Simulation summary

Within optB88-vdW, Mn2CoSn (F-43m) (uniaxial [111] strain of +2.4%) is found to have a net spin moment of 1.88 μB/atom. As measured, unstrained Mn2CoSn (F-43m) has a saturation moment per atom of 0.745 μB (polycrystal, 5 K, SQUID).

Within DFT (PBEsol), CaIrPtO6 (P312) is found to have a net spin moment of 0.32 μB/atom.

Pb2MnI6 (P-31m) was studied in r2SCAN+rVV10+SOC, where its net spin moment equals 0.56 μB/atom.

BaMn2PAs (I4mm) was studied in DFT (PBEsol), where its net spin moment equals 0.60 μB/atom.

Within DFT (PBEsol), Re2SSeTe2 (P3m1) (remark: doubtful) is found to have a net spin moment of 0.00 μB/atom.

MnPb2 (I4/mcm) was studied in DFT (r2SCAN), where its net spin moment equals 0.00 μB/atom.

Within DFT-LDA, FeV (Pm-3m) (ε_biax = -3% in the (001) plane, all other strains zero) is found to have a net spin moment of 0.31 μB/atom. When unstrained FeV (CuZn type, Pm-3m) is measured, the saturation moment per atom is 0.49 μB (0 K, ordered state).

Mn3SnAs (P-4m2) was studied in LDA+SOC, where its net spin moment equals 0.00 μB/atom.

YTi2Mn3 (P4/mmm) (lattice fixed to that of YTi2Ru3) was studied in DFT-LDA, where its net spin moment equals 0.63 μB/atom.

Within r2SCAN+SOC, NiIr3 (Pm-3m) (remark: doubtful) is found to have a net spin moment of 0.52 μB/atom.

Cu2CrAlO4 (C2/m) was studied in hybrid DFT (HSE06), where its net spin moment equals 0.00 μB/atom.

Within DFT-LDA, ErCu4Zn (F-43m) is found to have a net spin moment of 0.43 μB/atom.

NbVF6 (I4/mmm) (+1.5% (001) biaxial strain) was studied in hybrid DFT (HSE06), where its net spin moment equals 0.00 μB/atom.

Ni2AuCu (Cmmm) was studied in DFT-LDA, where its net spin moment equals 0.06 μB/atom.

stannite-type CuMn2InSe4 (I-42m) was studied in PBEsol+U, where its net spin moment equals 0.00 μB/atom.

τ-MnAl (P4/mmm) (-1.6% biaxial strain in the (110) plane) was studied in HSE03, where its net spin moment equals 1.82 μB/atom.

Within HISS, CoAuCu (P3m1) (+2% (11-20) biaxial strain) is found to have a net spin moment of 0.67 μB/atom.

RuSeF (P3m1) (lattice fixed to that of RuSF) was studied in r2SCAN+rVV10, where its net spin moment equals 0.33 μB/atom.

MnWB4 (Immm) was studied in optB88-vdW, where its net spin moment equals 0.46 μB/atom.

alpha-O (C2/m) (at p = 1.5 GPa) was studied in r2SCAN+D3(BJ)+SOC, where its net spin moment equals 1.00 μB/atom.

Within DFT (PBEsol), Ba2MnTeO6 (Fm-3m) (+0.75% (001) biaxial strain) (remark: not the ground state) is found to have a net spin moment of 0.50 μB/atom.

NiSbO2 (C2221) was studied in DFT-LDA, where its net spin moment equals 0.25 μB/atom.

BaNi2Si2O7 (I4/mmm) was studied in AM05 (remark: not the ground state), where its net spin moment equals 0.33 μB/atom.

Within AM05, α-Sr2VO4 (I4/mmm) (+2.4% (100) biaxial strain) is found to have a net spin moment of 0.12 μB/atom.

Within DFT (r2SCAN), tetragonal Mn3Ga (uniaxial [001] strain of +1%) is found to have a net spin moment of 0.50 μB/atom. Experimentally, unstrained Mn3Ga (D0_22, I4/mmm) has a saturation moment per atom of 0.1 μB.

Within DFT (r2SCAN), FeRhPt4 (Amm2) (on the lattice of FeRhNi4) is found to have a net spin moment of 0.76 μB/atom.

Within AM05, Ba3CaFe2O9 (P-3m1) (remark: not the ground state) is found to have a net spin moment of 0.40 μB/atom.

Within DFT (PBEsol), CuNiO2 (C2/m) (-1% (001) biaxial strain) is found to have a net spin moment of 0.25 μB/atom.

MnCo2Sn (Fm-3m) (+1.5% biaxial strain in the (001) plane) was studied in hybrid DFT (HSE06), where its net spin moment equals 1.88 μB/atom. In the lab, unstrained MnCo2Sn (Fm-3m) shows a saturation moment per atom of 1.27 μB (saturation magnetisation).

Within hybrid DFT (HSE06), BaSrFe2O6 (Fm-3m) is found to have a net spin moment of 0.80 μB/atom.

Within vdW-DF-cx, TiMoCo6 (P4/mmm) (on the lattice of TiMoRu6) (remark: doubtful) is found to have a net spin moment of 0.46 μB/atom.

Within hybrid DFT (HSE06), BaSrCo3O5 (Amm2) (remark: doubtful: the cell isn't fully relaxed) is found to have a net spin moment of 0.57 μB/atom.